Simulation summary

[DFT-r2SCAN] NbGe (Fm-3m): formation energy = -0.14 eV/atom
[MACE-MPA-0+D3(BJ) (machine-learned potential)] ordered TlGaSe₁.₅Te₀.₅ (P3m1): bulk modulus = 27 GPa
[DFT-PBE] Bi₂OTe₂ (P4/nmm), using the Bi₂OSe₂ cell parameters: calculated band gap = 0.35 eV
[PET-OMat-S (machine-learned potential)] cubic perovskite SrNbO3 (Pm-3m), +1.2% biaxial strain in the (001) plane: volume = 13.9 Å³/atom [expt.: unstrained SrNbO3 (Pnma): volume 13.07 Å³/atom (diffraction)]